Simulation summary

According to vdW-DF2, beta-HfB2O5 has a lattice constant a of 4.474 Å, a lattice constant b of 7.039 Å, a lattice constant c of 9.135 Å and a cell angle β of 90.75 degrees. Experiment gives it a = 4.385, b = 6.906, c = 8.976 Å (X-ray diffraction, on the paper's own axes). At the revPBE level, alpha-gallium telluride (remark: it relaxed far from the starting structure) shows an electronic permittivity of 5.74. Measurements on it find an electronic permittivity of 6.2. According to rVV10, D019 Sc3In has a net magnetic moment of 0.33 μB per atom. When Sc3In (P63/mmc) is measured, the saturation moment per atom is 0.045 μB (hexagonal). According to rev-vdW-DF2, hafnium indium carbide MAX phase has a longitudinal speed of sound of 4.80 km/s, a transverse speed of sound of 2.89 km/s and a Debye temperature of 366 K. When it is measured, the Debye temperature is 330 K (211 MAX phase, calorimetric). According to HSE06+D3, YCu2 (space group Imma, No. 74) has a formation energy of -0.20 eV per atom. According to r2SCAN+D3, eulytine-type bismuth germanate (remark: of the electrons alone, at long wavelengths) has a refractive index of 2.06 and a birefringence of 0.000. Experimentally, it has a refractive index of 2.15 (quoted scintillator value). At the PBE+D3 level, MnPt (space group P4/mmm) shows a volume of 14.2 Å³ per atom. As measured, it has a volume of 14.66 Å³/atom (diffraction). At the r2SCAN, corrected for spin-orbit coupling level, C15 LaPt2 (space group Fd-3m) shows a formation energy of -1.14 eV per atom. According to DFT (r2SCAN), B2 thallium bromide has a bulk modulus of 25 GPa. When it is measured, the bulk modulus is 22.4 GPa. At the PBE+D3 level, Ti2AlC MAX phase (space group P63/mmc, No. 194) (remark: the same as without the splitting, since it is a metal in PBE+D3) shows a highest phonon at Γ with LO-TO splitting of 664 cm⁻¹. According to hybrid DFT (HSE06), X2-Y2SiO5 (space group C2/c) has a static dielectric constant of 10.8. Experiment gives Y2SiO5 (C2/c) a static permittivity of 9.8 (least principal value, infrared generalized ellipsometry). According to HSE06+D3, Zn2Te3O8 (space group C2/c, No. 15) has a theoretical band gap of 4.79 eV. Measurements on it find a band gap of 3.75 eV (single crystal, optical absorption). At the r2SCAN+D3 level, gamma-copper(I) chloride shows a TO phonon at Γ of 168 cm⁻¹. As measured, it has a zone-centre TO phonon of 166 cm⁻¹ (zinc blende, 190 K, Raman). At the B3LYP level, alpha-MnMoO4 (space group C2/m) shows a spin moment of Mn of 4.18 μB. According to rev-vdW-DF2, Pd3Si (space group Pnma) has a formation energy of -0.59 eV per atom. Measurements on it find a formation enthalpy of -253 kJ/mol (298 K). At the RPBE level, Cr3Si-type triniobium aluminide shows a volume of 17.9 Å³ per atom. At the r2SCAN+D4 level, chalcopyrite MgSiP2 (space group I-42d) shows a theoretical band gap of 1.59 eV. Experimentally, it has a band gap of 2.2 eV. According to DFT (r2SCAN), Sr2Nb2O7 (space group Cmc21) (on the r2SCAN+D4 structure) (remark: of the electrons alone, at long wavelengths) has a refractive index of 2.09 and a birefringence of 0.128. Experimentally, Sr2Nb2O7 (Cmc21) has a refractive index of 2.06 (at 589 nm, least principal value). According to r2SCAN0, C40 niobium disilicide has a formation energy of -0.64 eV per atom. In the lab, NbSi2 (P6222) shows a formation enthalpy of -134.2 kJ/mol. At the RPBE level, rhenium(VII) oxide (Re2O7) (space group P212121, No. 19) (remark: it relaxed far from the starting structure) shows a volume of 19.9 Å³ per atom. When it is measured, the volume is 14.38 Å³/atom (diffraction). At the DFT-PBE level, ceria (CeO2) (space group Fm-3m, No. 225) shows a formation energy of -3.43 eV per atom. Experimentally, CeO2 (Fm-3m) has a formation enthalpy of -260.2 kcal/mol (fluorite, 298 K). At the PET-MAD (a learned potential that was trained on r2SCAN), at its own relaxed structure and not DFT's level, fluorite-type strontium chloride shows a volume of 28.4 Å³ per atom. Experimentally, SrCl2 (Fm-3m) has a volume of 28.30 Å³/atom (diffraction). According to DFT (LDA), monoclinic violet tungsten oxide has a lattice constant a of 13.945 Å, a lattice constant b of 3.765 Å, a lattice constant c of 17.585 Å and a cell angle β of 110.57 degrees. As measured, it has a = 18.318, b = 3.783, c = 14.028 Å (diffraction structure refinement, on the paper's own axes). At the hybrid DFT (HSE06) level, copper nitride (Cu3N) (space group Pm-3m, No. 221) shows a lattice constant a of 3.820 Å. In the lab, it shows a = 3.807 Å (ReO3 type). According to DFT (LDA), Ba4Ag3Ge20 (space group Pm-3n, No. 223) has a longitudinal speed of sound of 4.00 km/s, a transverse speed of sound of 2.02 km/s and a Debye temperature of 238 K. Experimentally, Ba4Ag3Ge20 (Pm-3n) has a Debye temperature of 323 K (type-I clathrate, calorimetric, heat capacity). According to r2SCAN+rVV10, FeB-type YPt (space group Pnma, No. 62) has a cohesive energy of 6.55 eV per atom. According to hybrid DFT (HSE06), NaCl-type rubidium iodide has a lattice constant a of 7.449 Å. In experiments on it, a = 7.341 Å (rock-salt). According to r2SCAN+D3, ytterbium arsenide (YbAs) (space group Fm-3m, No. 225) (remark: in its own antiferromagnetic order) has a net magnetic moment of 0.00 μB per atom. At the DFT (LDA) level, KF (space group Fm-3m) shows an isotropic shear modulus of 21.2 GPa, an isotropic Young's modulus of 54.7 GPa, an isotropic Poisson's ratio of 0.292, an elastic constant C11 of 96.3 GPa, an elastic constant C12 of 17.4 GPa and an elastic constant C13 of 17.4 GPa. Experiment gives it a shear modulus of 17 GPa (rocksalt), a Young's modulus of 41 GPa, a Poisson's ratio of 0.275 (NaCl structure, polycrystal, 298 K, Voigt-Reuss-Hill average of single-crystal constants, from single-crystal elastic constants), a C11 of 65.6 GPa (NaCl type, single crystal, 298 K) and a C12 of 14.6 GPa (single crystal, 300 K). At the r2SCAN+rVV10 level, tetraindium triselenide (In4Se3) (space group Pnnm, No. 58) shows a longitudinal speed of sound of 3.13 km/s, a transverse speed of sound of 1.75 km/s and a Debye temperature of 190 K. Experimentally, it has a longitudinal speed of sound of 3.15 km/s (polycrystal, ultrasonic measurement), a transverse speed of sound of 1.81 km/s (polycrystal, ultrasonic measurement) and a Debye temperature of 198 K (from elastic constants, ultrasonic pulse-echo). According to BEEF-vdW, perovskite calcium stannate has an isotropic shear modulus of 77.3 GPa, an isotropic Young's modulus of 195 GPa, an isotropic Poisson's ratio of 0.264, an elastic constant C11 of 257 GPa, an elastic constant C12 of 83.4 GPa and an elastic constant C13 of 95.5 GPa. Experiment gives CaSnO3 (Pnma) a shear modulus of 88 GPa (powder, ultrasonic interferometry). At the SCAN level, Mn2Mo3O8 (space group P63mc) shows a net magnetic moment of 0.00 μB per atom.